Calculations on NaAsS2 (C2/c) with hybrid DFT (HSE06) yield a computed direct gap E<sub>g</sub>^dir of 2.07 eV. Measurements on NaAsS2 (P21/c) find a band gap of 2.23 eV.